Benchmark for trigonal GeSb4Te7

Formation energy. In the lab it is -135.32 kJ/mol, or -0.11687 eV/atom (formation enthalpy, layered tetradymite-like, 298 K, silver-saturated, extrapolated from 455-505 K, EMF of galvanic cells). Calculations give -0.114 eV/atom with vdW-DF3-opt2, -0.124 eV/atom with rev-vdW-DF2, -0.14 eV/atom with optB88-vdW, -0.118 eV/atom with r2SCAN+rVV10, -0.116 eV/atom with optB86b-vdW, -0.121 eV/atom with rVV10, -0.112 eV/atom with r²SCAN, -0.115 eV/atom with vdW-DF-cx, -0.113 eV/atom with r2SCAN+D4, -0.137 eV/atom with vdW-DF and -0.114 eV/atom with DFT-LDA.

Lattice constant a. Experiment gives 4.25 Å (trigonal). Calculations give 4.304 Å with rev-vdW-DF2, 4.378 Å with rVV10, 4.273 Å with r2SCAN+rVV10 and 4.32 Å with GGA-PBE.

Lattice constant c. In the lab it is 23.65 Å (hexagonal) and 23.82 Å (trigonal layered 147 phase, single crystal, 300 K, powder XRD). Calculations give 23.65 Å with rev-vdW-DF2, 24.09 Å with r2SCAN+rVV10, 23.94 Å with rVV10 and 24.36 Å with GGA-PBE.

Debye temperature. Measurements give 187.5 K (trigonal layered 147 phase, single crystal, calorimetric, heat capacity). Calculations give 197 K with r2SCAN+rVV10.

Density. Experiment gives 6.503 g/cm³ (trigonal, calculated from lattice parameters). Calculations give 6.071 g/cm³ with rVV10, 6.38 g/cm³ with optB86b-vdW, 6.39 g/cm³ with vdW-DF3-opt2, 6.53 g/cm³ with vdW-DF-cx, 6.3 g/cm³ with r2SCAN+D4, 6.12 g/cm³ with r²SCAN, 6.35 g/cm³ with r2SCAN+rVV10 and 6.358 g/cm³ with rev-vdW-DF2.